DFT results

| Compound | Space group | Case | Method | Result | experiment |
|---|---|---|---|---|---|
| K6GaP5 | Pmmn | - | r2SCAN+rVV10 | formation energy -0.55 eV per atom | - |
| LaCo$_{6}$Sn$_{6}$ | P6/mmm, No. 191 | - | r²SCAN | C11 181 GPa; C12 76.3 GPa; C13 48.7 GPa; C33 271 GPa; C44 56.7 GPa | - |
| YAgS$_{2}$ | R$\bar{3}$m, No. 166 | - | r2SCAN+rVV10 | electric field gradient V$_{zz}$ at Ag -21.2 ×10²¹ V/m²; asymmetry parameter of the electric field gradient at Ag 0.00; electric field gradient V$_{zz}$ at Y 2.10 ×10²¹ V/m²; asymmetry parameter of the electric field gradient at Y 0.00; electric field gradient V$_{zz}$ at S 5.40 ×10²¹ V/m²; asymmetry parameter of the electric field gradient at S 0.00 | - |
| LiMgCrF$_{6}$ | P$\bar{3}$1c, No. 163 | - | r2SCAN+U | valence-band effective DOS at 300 K 2.7e+21 cm⁻³; separation of the two highest valence bands in the VBM spin channel 0.00 eV; ΔE to VB top of opposite spin 2.03 eV | - |
| NaTl2AgI4 | P2/m | - | r2SCAN+rVV10 | per-atom electron population of the occupied Tl(6s) states 2.0; DOS-weighted average of E − E$_{VBM}$ over occupied Tl 6s states -4.38 eV; per-atom electron population of the occupied Tl(6p) states 1.0; per-atom electron population of the occupied Ag(4d) states 9.9; DOS-weighted average of E − E$_{VBM}$ over occupied Ag 4d states -2.79 eV; per-atom electron population of the occupied I(5p) states 5.4 | - |
| Li$_{4}$Pu$_{3}$SbS$_{8}$ | R$\bar{3}$m, No. 166 | - | r²SCAN | minimum Li–S interatomic distance 2.75 angstrom; minimum Sb–S interatomic distance 2.76 angstrom; minimum Pu–S interatomic distance 2.78 angstrom | - |
| CaFe2Cl8 | C2/c | - | HSE | calculated lowest direct bandgap 3.63 eV | - |
| Gd$_{3}$CoAlS$_{7}$ | P6$_{3}$, No. 173 | - | r²SCAN | effective mass of electrons 9.30 m_0 | - |
| Li$_{2}$InCrO$_{4}$ | I$\bar{4}$m2, No. 119 | - | r2SCAN+U | average volume per atom 9.8 Å3/atom | - |
| Ba$_{4}$MnTaO$_{8}$ | Cmmm, No. 65 | - | GW (G0W0@r2SCAN) | calculated bandgap energy 2.18 eV | - |
| Sc$_{4}$Si$_{2}$C | C2/m, No. 12 | - | r²SCAN | C11 123 GPa; C12 80.9 GPa; C13 71.7 GPa; C22 157 GPa; C23 72.4 GPa; C33 208 GPa | - |
| Ag$_{8}$SiSe$_{6}$ argyrodite | Pmn2$_{1}$, No. 31 | - | r²SCAN | effective mass of electrons 0.11 m_0 | - |
| RbCu$_{4}$S$_{3}$ | P4/mmm, No. 123 | - | r²SCAN | L* (CIELAB colour) 51; redness (a*) -5; b* coordinate in CIELAB colour space 4; CIELAB chroma C* 7 | - |
| SiCl$_{2}$ (silicon(II) chloride) | Pnma, No. 62 | - | r2SCAN+rVV10 | minimum Si–Cl interatomic distance 2.05 angstrom | - |
| Cu$_{2}$Zn$_{6}$Al | C2/m, No. 12 | - | r²SCAN | absorption cross section per unit volume of a small sphere in water from 400 to 700 nm 9.3 μm²/μm³; absorption cross section per unit volume of a small sphere in water from 700 to 1350 nm 1.7 μm²/μm³ | - |
| Ba$_{2}$SnBi$_{4}$ | I4/mmm, No. 139 | - | r2SCAN+rVV10 | electronic density of states N(E$_{F}$) with SO coupling 0.51 per eV per atom | - |
| C$_{16}$H$_{19}$NO$_{3}$S | P2$_{1}$, No. 4 | - | r2SCAN+rVV10 | electric field gradient V$_{zz}$ at N -11.4 ×10²¹ V/m²; asymmetry parameter of the electric field gradient at N 0.08; magnitude of the N quadrupole coupling constant 5.64 MHz; max. NQR freq. (N) 4.34 MHz; electric field gradient V$_{zz}$ at S 3.61 ×10²¹ V/m²; asymmetry parameter of the electric field gradient at S 0.11 | - |
| hexagonal Laves phase CaMg$_{2}$ | - | - | r²SCAN | shear modulus of elasticity 22.6 GPa; modulus of elasticity 54.9 GPa; Poisson's ratio σ 0.21; mass density 1.74 g/cm3; bulk modulus −V(∂P/∂V) 31.9 GPa; universal anisotropy 0.13 | shear modulus = 21.3 GPa (Voigt average from measured stiffnesses), Poisson's ratio = 0.22 (single crystal, from measured single-crystal elastic constants), bulk modulus = 28.9 GPa |
| La$_{4}$AgGeO | Cmcm, No. 63 | - | r²SCAN | ε$_{2}$^inter(3 eV) 9.0; ε$_{2}$^inter(5 eV) 5.8 | - |
| K$_{2}$RuBr$_{4}$Cl$_{2}$ | C2/m, No. 12 | - | r2SCAN+rVV10 shifted to the HSE06 gap | static refractive index n(0) 2.08; high-frequency dielectric constant 4.35; n(589 nm) 2.28; long-wavelength birefringence 0.037; birefringence at 589 nm 0.138; E$_{onset}$ (direct absorption, α = 1/μm) 2.56 eV | - |
| Hf$_{2}$NbFe$_{5}$B$_{2}$ | P4/mbm, No. 127 | - | r²SCAN | average volume per atom 11.8 Å3/atom | - |
| FrBiF$_{6}$ | R$\bar{3}$, No. 148 | - | r2SCAN with spin–orbit coupling | valence-band spin splitting Δ$_{v}$ 0.00 meV; valence-band spin-splitting constant 0.00 eV Å; spin splitting of the conduction band 0.00 meV; conduction-band spin-splitting constant α 0.00 eV Å | - |
| YCI | C2/m, No. 12 | - | r2SCAN+rVV10 | real permittivity ε′ at 633 nm 2.7; imaginary part of the dielectric function at 633 nm 0.75 | - |
| Sn5TeS4 | C2/m | 119Sn Mössbauer spectrum | r2SCAN+rVV10 | average isomer shift relative to CaSnO$_{3}$ or SnO$_{2}$ 3.68 mm/s | - |
| C$_{5}$H$_{6}$ClCrNO$_{3}$ | Cc, No. 9 | - | r2SCAN with spin–orbit coupling | valence-band spin splitting Δ$_{v}$ 1 meV; spin splitting of the conduction band 1 meV | - |
| Ti$_{6}$MnP$_{2}$ | P$\bar{6}$2m, No. 189 | - | r²SCAN | minimum Ti–Mn interatomic distance 2.41 angstrom; minimum Ti–P interatomic distance 2.57 angstrom | - |
| AuO(OH) | P$\bar{1}$, No. 2 | - | r²SCAN | electron DOS effective mass 1.9 m_0; effective density of states for electrons at T = 300 K 6.5e+19 cm⁻³; CB1–CB2 separation 1.23 eV; m$_{h}$ 1.5 m_0; hole DOS mass m$_{dh}$ 1.7 m_0; valence-band effective DOS at 300 K 5.4e+19 cm⁻³ | - |
| Mg2Ni3In | P63/mmc | - | r²SCAN | ε$_{2}$^inter(0.5 eV) 67; ε$_{2}$^inter(0.75 eV) 53; ε$_{2}$^inter(1 eV) 41; ε$_{2}$^inter(1.25 eV) 29; ε$_{2}$^inter(1.5 eV) 26; ε$_{2}$^inter(2 eV) 13 | - |
| Na$_{3}$AlV$_{2}$O$_{8}$ | P$\bar{3}$m1, No. 164 | - | r²SCAN | m$_{e}$* (∥ ab) 6.2 m_0; m$_{e}$* along c 9.9 m_0 | - |
| Sc$_{2}$TlP | R$\bar{3}$m, No. 166 | - | r²SCAN | electric field gradient V$_{zz}$ at Sc 0.41 ×10²¹ V/m²; asymmetry parameter of the electric field gradient at Sc 0.00; magnitude of the Sc quadrupole coupling constant 2.21 MHz; max. NQR freq. (Sc) 0.473 MHz; electric field gradient V$_{zz}$ at Tl -63.1 ×10²¹ V/m²; asymmetry parameter of the electric field gradient at Tl 0.00 | - |
| Tl2SrMgCl6 | R-3 | - | r2SCAN+rVV10 | mean Bader atomic volume of thallium 32.8 Å^3; mean Bader atomic volume of strontium 18.3 Å^3; mean Bader atomic volume of magnesium 5.4 Å^3; mean Bader atomic volume of chlorine 31.9 Å^3 | - |
| Fe$_{2}$Zn$_{3}$ | I4/mmm, No. 139 | - | r²SCAN | magnetization M 1.03 Bohr magnetons per atom | - |